HBO2 (Cc) was studied in r2SCAN, where its magnetic moment equals 0.0 μB/atom.

Within HSE06, GaSbO4 (I41md) is found to have a mean atomic volume of 11 Å³ per atom.

Within r²SCAN+rVV10, Zn2GeSiN4 (Pc, monoclinic) is found to have a mean atomic volume of 11 Å³ per atom.

Within r²SCAN+rVV10, CaHg2Cl4 (P21/c, monoclinic) is found to have a formation energy per atom of -1.5 eV/atom.

ScGaSeS2 (Pmn21, orthorhombic) (temperature: 300) was studied in Boltzmann equation in PET-OMAD (on a structure that the potential relaxed and DFT didn't), where its cutoff MFP giving half of the total lattice thermal conductivity at 300 K by the BTE with a machine-learned force field equals 33.5 nm.

Within r²SCAN+rVV10, Rb2Ge2O5 (Cc, monoclinic) is found to have a mean atomic volume of 18 Å³ per atom.

Within PBEsol, V3MoP4 (P-6m2, hexagonal) is found to have a 300 K nanowire resistivity for a square cross section 8 nm on a side of 34.1 micro-ohm cm.

RbBiS2 (R-3m, rhombohedral) was studied in PBEsol, with HSE06's band energies, where its in-plane hole mobility (ab plane of a tetragonal, trigonal or hexagonal crystal) equals 6 cm² V⁻¹ s⁻¹ and its acoustic scattering fraction of the p-type resistivity ρac/ρ (nearest 5%) equals 0.0 %.

gold(I) sulfate (C222, orthorhombic) was studied in PBE, where its magnetic moment equals 0.0 μB/atom.

Within r2SCAN, Sc2Sb (P4/nmm, tetragonal) is found to have an energy width of the hyperbolic regime of 0.00 eV, a C* of 9, a L* colour parameter of 66, a CIELAB red–green component of 9, a yellowness (b*) of -2 and a lowest principal plasma energy of 1.66 eV.

Within r2SCAN, LiLuTl2 (Fm-3m, cubic) is found to have a magnetic moment of 0.0 μB/atom.

Within r²SCAN+U, Li2UF6 (P321, trigonal) is found to have a ρ of 6.16 g/cm³.

Within LDA, LaTiNbO6 (Pna21, orthorhombic) is found to have a magnetic moment of 0.0 μB/atom.

Within r²SCAN+rVV10, Ca2GaSiI (R3m, rhombohedral) is found to have a magnetic moment of 0.0 μB/atom.

Within r²SCAN, of the electrons alone, at long wavelengths, potassium germanium iodide (Pnma, orthorhombic) is found to have a Δn of 0.282 and a real part of the refractive index of 2.336.

NaLaTi2O6 (R32) was studied in r2SCAN, where its clamped-ion dielectric permittivity ε(∞) equals 5.87, its lowest optical phonon frequency equals -86 cm⁻¹, its highest phonon frequency at Γ with the non-analytical term correction equals 831 cm⁻¹, its highest principal index of refraction equals 2.43 and its largest principal component of the Born dynamical charge on titanium equals 7.03 e.

Within r²SCAN+rVV10, Na3VSe3S (R3c, rhombohedral) is found to have a magnetic moment of 0.0 μB/atom.

BaPtP (P63/mmc) (wavelength: 633, thickness: 10) was studied in r²SCAN, for the best-conducting or the mean polarisation, where its Epl of the lowest plasmon mode (best-conducting or average polarization) equals 2.96 eV.

Within PBEsol, CaRh2P2 (I4/mmm) (wavelength: 800, thickness: 10) is found to have a lowest principal plasma energy of 2.52 eV, a reflectivity at 800 nm of 56 %, a plasmonic FOM (−Re ε/Im ε) at 800 nm of 0.00, a L* colour parameter of 75, a CIELAB red–green component of 3 and a yellowness (b*) of 4.

Within r²SCAN+rVV10, averaged at 300 K, LiMnAs (P4/nmm) is found to have a ⟨mh*⟩ of 0.94 m_e.

Experiment gives CaCd2P2 (P-3m1) a band gap of 1.58 eV (powder, photoluminescence). CaCd2P2 (P-3m1, trigonal) was studied in HSE06, where its theoretical smallest direct band-gap energy Eg,dir equals 1.60 eV.

LiSrHF2 (P4/mmm, tetragonal) was studied in r2SCAN, where its ρ equals 4.00 g/cm³, its energy relative to the most stable decomposition products equals 43 meV per atom and its cohesive energy Ec equals 4.19 eV/atom.

Within G0W0@r²SCAN, Li2TiS3 (Imm2, orthorhombic) is found to have a lowest direct QP gap from one-shot GW starting from r2SCAN of 2.11 eV and an Eg,dir − Eg (G0W0 on r2SCAN) of 0.07 eV.

NiPd2Be3 (P4/mmm, tetragonal) was studied in r2SCAN, where its magnetic moment equals 0.0 μB/atom.

Within HSE06, Cs2TiWN4 (I-4, tetragonal) is found to have a theoretical bandgap of 2.5 eV.

cubic perovskite cesium tin fluoride was studied in r²SCAN+rVV10, where its theoretical Kane energy EP of the lowest direct interband transition equals 6.63 eV.

Within r2SCAN, BaGa3Al (I-4m2, tetragonal) is found to have a ρph(300 K) along the best-conducting direction (r2SCAN) of 22.11 micro-ohm cm, a resistivity anisotropy ρ_max/ρ_min (r2SCAN) of 2.83, an electrical resistivity due to phonon scattering at 77 K, calculated with Ziman's formula and the r2SCAN functional of 5.13 micro-ohm cm, a r2SCAN phonon-limited TCR at 300 K of 0.355 % per K, a r2SCAN Drude scattering time τ at 300 K of 13.0 fs and an intraband plasma energy at the r2SCAN level of 3.66 eV.

Within r2SCAN, HfZrF8 (C2, monoclinic) (remark: without LO-TO splitting) is found to have a top zone-centre optical mode of 543 cm⁻¹.

FeNiPt2 (P4/mmm) was studied in r2SCAN, where its formation energy per atom equals -0.3 eV/atom.

Within r²SCAN+rVV10, LiTlBeCl6 (P1) is found to have a theoretical smallest direct band-gap energy Eg,dir of 2.40 eV.

Within anisotropic Eliashberg theory in r²SCAN, LuAu2 (I4/mmm, tetragonal) is found to have an anisotropic Eliashberg Tc (r2SCAN) of 0.0 K.

Bi2InS4I (C2/m, monoclinic) was studied in r²SCAN, of the electrons alone, where its Δn equals 0.524 and its real part of the refractive index equals 3.013.